Simulation summary

We ran PBE on LiCa3OsO6 in R-3c and found that its cell volume per atom is 12.4 Å³ per atom. In experiments on it, the volume is 12.17 Å³/atom (290 K, diffraction).
When AgCd2GaS4 in Pmn21 is calculated with SCAN, the cell volume per atom is 23.3 Å³ per atom. Measurements on it find a volume of 23.30 Å³/atom (293 K, diffraction).